Computed values

With DFT (r2SCAN), we obtain for Al10 Au3 Pt2 (space group Immm) a cell volume per atom of 17.8 Å3/atom.

With DFT (r2SCAN), we obtain for CrB-type ThRu a cell volume per atom of 22.3 Å3/atom.

Calculations on As4 Ga3 Zn1 (space group P-43m) with DFT (r2SCAN) yield a cell volume per atom of 22.6 Å3/atom.

With r2SCAN+rVV10, we obtain for CdSb8As (space group Cm) (no spin) a cell volume per atom of 29.1 Å3/atom.

With r2SCAN+D4, we obtain for F7 Ge2 Sc1 (space group C2) a cell volume per atom of 15.0 Å3/atom.

With r2SCAN+rVV10, we obtain for B1 C3 Lu3 (space group P4/mmm) a cell volume per atom of 13.7 Å3/atom.

With DFT (r2SCAN), we obtain for Hg2 Pt4 Si1 (space group P4/mmm) a cell volume per atom of 16.7 Å3/atom.

With r2SCAN+rVV10, we obtain for rock salt YTe a cell volume per atom of 29.0 Å3/atom. In the lab, it shows a volume of 28.57 Å³/atom (diffraction).

With r2SCAN+rVV10, we obtain for Be2 F6 Li1 Na1 (space group C2/c) a cell volume per atom of 9.6 Å3/atom.

Calculations on Au1 Ta1 Ti2 (space group P4/mmm) with DFT (r2SCAN) yield a cell volume per atom of 17.1 Å3/atom.

Calculations on RuIrInSn3 (space group R3m) with DFT (r2SCAN) yield a cell volume per atom of 21.3 Å3/atom.

Calculations on Be1 Se2 Zn1 (space group I-42d) with DFT (r2SCAN) yield a cell volume per atom of 19.8 Å3/atom.

Calculations on Cs1 Sc1 Se2 (space group R-3m) with r2SCAN+rVV10 yield a cell volume per atom of 28.7 Å3/atom.

With DFT (r2SCAN), we obtain for Cu1 Ni3 O4 (space group I4/mmm) a cell volume per atom of 9.1 Å3/atom.

Calculations on Ca1 Ge2 Ni2 (space group I4/mmm) with DFT (r2SCAN) yield a cell volume per atom of 16.4 Å3/atom.

With r2SCAN+rVV10, we obtain for Cs1 Mo4 S8 (space group P-1) a cell volume per atom of 24.4 Å3/atom.

Calculations on Ca2 S4 Sn1 (space group Ama2) with r2SCAN+rVV10 yield a cell volume per atom of 24.2 Å3/atom.

Calculations on TiP-type ZrP with DFT (r2SCAN) yield a cell volume per atom of 18.7 Å3/atom. Experiment gives ZrP (Fm-3m) a volume of 18.30 Å³/atom (diffraction).

Calculations on Na3VSeS3 (space group Cmc21) with r2SCAN+rVV10 yield a cell volume per atom of 22.1 Å3/atom.

Calculations on Cu1 Sc1 Se3 Sr1 (space group Cmcm) with DFT (r2SCAN) yield a cell volume per atom of 22.7 Å3/atom.

Calculations on Mg1 Si1 Zn1 (space group F-43m) with hybrid DFT (HSE06) yield a cell volume per atom of 18.9 Å3/atom.

Calculations on NaCrSe2 (space group R-3m) with r2SCAN+rVV10 yield a cell volume per atom of 20.4 Å3/atom. When NaCrSe2 (R-3m) is measured, the volume is 20.34 Å³/atom (4 K, diffraction).

Calculations on B2 S1 Zr2 (space group P6_3/mmc) with r2SCAN+rVV10 yield a cell volume per atom of 13.2 Å3/atom.

With DFT-PBEsol, we obtain for C1 Ca1 N2 (space group P6_3/mmc) a cell volume per atom of 14.3 Å3/atom. When C1 Ca1 N2 (R-3m) is measured, the volume is 14.54 Å³/atom (diffraction).